Computed values

[r2SCAN0, of the electrons alone, at long wavelengths] Ba2Si3O8 [P21/c]: birefringence δ = 0.023, refractive index = 1.593 [experimental value: refractive index = 1.645 (powder, at 589 nm, greatest principal value, immersion)]
[r2SCAN, of the electrons alone, at long wavelengths] Mg2HgS3 [Fdd2]: birefringence δ = 0.013, refractive index = 2.203